First-principles data

GaIn₂Mg₃Ca₃ (P-62m), (10-10)-oriented surface, film 20.6 angstroms in thickness / DFT-r2SCAN / surface energy per unit area 0.90 J/m²
Ca2LaZn2Ga2 (R-3m), (11-20) surface, 11.1 Å film / DFT-HSE06 (remark: doubtful: the cells may differ in a second way, such as a distortion that only some of them made, so their differences needn't come from the stated change) / density of states N(E) averaged over approximately EF ± 0.2 eV 0.513 states/eV per atom
Sc4Rh2CoPd (R-3m) / PET-OMat-S (machine-learned potential) / volume 16.9 Å^3/atom
PtSn₂TiSe₈ (P3m1), neutral missing tin atom (site 2 of 2), 36-atom simulation cell, with respect to the elemental phases / DFT (LDA) (remark: doubtful: it includes the strain energy of another functional's geometry) / formation energy 3.89 eV
ZnGeN₂ (R3m), neutral missing germanium atom, periodic cell with 28 atoms / PBEsol+D3 (remark: doubtful: the moment doesn't fit the electron count, so bands are partly filled on this k-mesh) / net magnetic moment of the simulation cell (spin only) 1.777 Bohr magnetons / maximum spin magnetic moment on a single atom 0.992 Bohr magnetons
ScCu4P2 (P42/mnm), neutral Sc-on-Cu antisite, 28-atom cell, from the pure elements / DFT-PBEsol / formation energy -0.12 eV
NiSe (P6₃/m) / DFT-r2SCAN / density of states N(E) averaged over approximately EF ± 0.4 eV 0.669 states/eV per atom
RuSrO₃ (P6₃/mmc) / SevenNet-l3i5 (machine-learned potential) / C44 24.60 GPa / maximum zone-centre vibrational frequency of the computational cell 704.1 1/cm / ν_VRH 0.370 / longitudinal sound velocity vl (polycrystalline) 5.316 km/s / transverse sound velocity vt of the polycrystalline aggregate 2.413 km/s / elastic-constant Debye temperature TD 343.7 K [experimental value: RuSrO3 (Pnma): Poisson's ratio 0.343 (polycrystal, 97% dense, ultrasonic pulse-echo), longitudinal speed of sound 6.312 km/s (polycrystal, 295 K, experimental column of Table IV), transverse speed of sound 3.083 km/s (polycrystal, 295 K, experimental column of Table IV); RuSrO3 (orthorhombic distorted perovskite, Pnma): Debye temperature 368 K (ceramic, calorimetric, thermal relaxation calorimetry)]
TaZrHf₂Si₂ (Fmm2) / DFT-PBEsol / density of states N(E) averaged over approximately EF ± 0.4 eV 0.435 states/eV per atom
CrScO₄ (I4₁/amd), (110)-oriented surface, film 9.5 angstroms in thickness / DFT-PBEsol / surface energy per unit area 0.72 J/m²
FeAl6 (Cmcm), Na substituting for Al (site 2 of 3), 1 in 24 / AM05 (remark: doubtful: it includes the strain energy of another functional's geometry) / energy of substitution 1.59 eV
Rh₂YB₂C, thin film exposing the (100) face, approximately 8 Å thick, with Pd on the outermost Rh sites / DFT-HSE06 / calculated E_gap 0.00 eV
Ir₂Mo, thin film exposing the (001) face, approximately 11 Å in thickness, {0001}-oriented in the parent hexagonal frame, cobalt in place of the outermost iridium / DFT-r2SCAN / magnetic moment per atom 0.41 Bohr magnetons per atom
SnSiGe₂ (Imm2), (110)-oriented surface, H-capped slab of thickness 11.8 Å / HSE12 / calculated lowest direct bandgap 1.992 eV
Ni₅CoFe₂ (Cmmm) / DFT (LDA) / magnetic moment per atom 1.26 Bohr magnetons per atom
Zr₃Y₂La₂O₁₂ (R-3), substitutional lutetium impurity at the lanthanum site, substituted fraction x = 1/4 / DFT-PBEsol / calculated widest gap in the density of states around EF 4.013 eV / calculated occupied-unoccupied gap 4.013 eV
GaAl3N2P2 (P3m1), (11-20) surface, 5.2 Å film / DFT-r2SCAN / electron affinity (EA) 3.94 eV
AgZnInSe3 (Cm), (010) surface, 6.2 Å film / DFT-HSE06 / VBM depth below vacuum 6.06 eV
Pd₆Sc₃YMg₂ (I4mm) / DFT-r2SCAN / bulk modulus 107 GPa
AlGa₄As₃Sb₂ (R3m), (11-20)-oriented surface, film 8.3 angstroms in thickness / DFT-r2SCAN / VBM depth below vacuum 5.08 eV
Ti2NbCN2 (I4/mmm), neutral C interstitial, 30-atom cell, from the pure elements / rev-vdW-DF2 (remark: doubtful: it includes the strain energy of another functional's geometry) / formation energy 5.02 eV
β-TaLi₃O₄ / DFT-HSE06 / formation energy -2.58 eV per atom
Al₂CuNi (Fm-3m) / DFT (LDA) / density of states N(E) averaged over approximately EF ± 0.2 eV 0.220 states/eV per atom / average Fermi velocity 10.70 10⁵ m/s
GeTe (P3m1), sheet, 1 layer / DFT-HSE06 / calculated lowest direct bandgap 2.809 eV
BiSn₄In₁₀ (I4/m) / DFT-r2SCAN (remark: doubtful) / density of states N(E) averaged over approximately EF ± 0.4 eV 0.439 states/eV per atom
Ag₂TeS (Cmc2₁), (100)-oriented surface, film 8.9 angstroms in thickness / DFT (LDA) / electron affinity (EA) 4.22 eV
PdPt3Te3Se5 (R3) / DFT-r2SCAN / formation energy -0.25 eV per atom
Ga3Al3P4As2 (P-4m2), Hg substituting for Ga (next to 4 As), 1 in 12 / DFT-HSE06 / calculated widest gap in the density of states around EF 1.190 eV / calculated occupied-unoccupied gap 0.000 eV / maximum spin magnetic moment on a single atom 0.116 Bohr magnetons
Pt3Ni4 (R3m), (11-20) surface, 5.3 Å film / DFT-PBEsol / surface energy per unit area 2.38 J/m²
VMoS₄ (Cm), two-dimensional (2D) nanosheet, N = 2 layers / rVV10 / WF 6.15 eV
ZnSiO3 (Pnma), In substituting for Si, 25% In / DFT-PBEsol (remark: doubtful: the moment doesn't fit the electron count, so bands are partly filled on this k-mesh) / net magnetic moment of the simulation cell (spin only) 0.864 Bohr magnetons / maximum spin magnetic moment on a single atom 0.178 Bohr magnetons
FeSeO (P2₁/c) / DFT-HSE06 (remark: doubtful: it includes the strain energy of another functional's geometry) / formation energy -0.37 eV per atom